DFT results

Task: estimate the HSE06@PBE result for tetragonal BaSnO2 [P4mm].
Answer: computed min. direct gap 1.828 eV

Task: estimate the HSE06@PBE result for monoclinic ordered Hf0.75Zr0.25S2 [C2/m] (uniaxially strained by +3% along [001]).
Answer: computed min. direct gap 1.794 eV

Task: estimate the DFT-PBEsol result for SnGe4Te5 [Cm].
Answer: computed min. direct gap 0.258 eV

Task: estimate the PBE+D3 result for monoclinic SnGeSiO6 [P2].
Answer: computed min. direct gap 2.958 eV

In experiments on SiO2 (P42/mnm), the optical gap is 8.75 eV (single crystal, 290 K, optical absorption threshold).
Task: estimate the GW (G0W0@PBEsol) result for α-quartz SiO2 [P3_121].
Answer: computed min. direct gap 9.070 eV

Experimentally, unstrained HfO2 (monoclinic, P21/c) has a smallest direct gap of 5.61 eV (powder, 300 K, diffuse reflectance).
Q: What does HSE06@PBE give for m-HfO2 (biaxially strained by +3% in the (001) plane, cell otherwise fixed)?
A: The computed min. direct gap is 5.869 eV.

Task: estimate the DFT-HSE06 result for hexagonal GaAl5N6 [P-6m2].
Answer: computed min. direct gap 4.069 eV

Task: estimate the DFT-r2SCAN result for O3-NaCoO2 [R-3m].
Answer: computed min. direct gap 1.879 eV

Task: estimate the r2SCANh result for InScO3 [P63/mmc] (on the lattice of InAlO3).
Answer: computed min. direct gap 4.735 eV

Q: What does TPSS give for rhombohedral KTaS3 [R3m] (at 4 GPa)?
A: The computed min. direct gap is 1.545 eV.

In experiments on unstrained TiO2 (rutile, P42/mnm), the smallest direct gap is 3.2 eV.
Task: estimate the DFT-HSE06 result for rutile (TiO2) (+4.5% axial strain along [110] at fixed cross-section).
Answer: computed min. direct gap 3.317 eV

In the lab, unstrained ZnS (2H, P63mc) shows a band gap of 3.91 eV (2 K, gap at Gamma).
Q: What does SCAN give for wurtzite ZnS [P63mc] (-1.5% biaxial strain in the (0001) plane)?
A: The computed min. direct gap is 2.781 eV.

Task: estimate the DFT-PBE result for orthorhombic ordered Hf0.5Zr0.5O2 [Cmmm] (uniaxially strained by +3% along [100]).
Answer: computed min. direct gap 3.531 eV

Task: estimate the HSE06@PBE result for monoclinic ZnAl6SiN8 [Pm] (biaxially strained by +1.5% in the (010) plane).
Answer: computed min. direct gap 4.938 eV

Q: What does HSE06@PBE give for RbCa4AsO3 [P-6m2] (+1.6% uniaxial strain along [0001], other dimensions held)?
A: The computed min. direct gap is 2.399 eV.

Experiment gives unstrained CuI (sphalerite, F-43m) a band gap of 2.95 eV (298 K, direct).
Task: estimate the GW (G0W0@PBEsol) result for gamma-CuI [F-43m] (-2.25% biaxial strain in the (111) plane).
Answer: computed min. direct gap 2.171 eV

Task: estimate the WC result for an atomically thin sheet of Hf2TeSeS2 (both in-plane lattice constants changed by +0.5%).
Answer: computed min. direct gap 0.765 eV

Q: What does mBJ give for orthorhombic SnHfO4 [Cmmm]?
A: The computed min. direct gap is 3.896 eV.

Q: What does GW (G0W0@PBE) give for cubic ZrPtGe [F-43m]?
A: The computed min. direct gap is 2.460 eV.

Task: estimate the HSE06@PBE result for rhombohedral NaAsSeTe [R3m].
Answer: computed min. direct gap 1.742 eV

Q: What does HSE06@PBE give for Cd4Se3S [P-43m]?
A: The computed min. direct gap is 1.392 eV.

Q: What does HSE06@PBE give for rhombohedral NaBiSe2 [R-3m]?
A: The computed min. direct gap is 1.811 eV.

Task: estimate the DFT-PBEsol result for tetragonal Cd3S2Se [I-4m2].
Answer: computed min. direct gap 0.772 eV

Q: What does PBE+D3(BJ) give for Sb4Se3SI4 [Pm] (+2% uniaxial strain along [100], other dimensions held)?
A: The computed min. direct gap is 1.405 eV.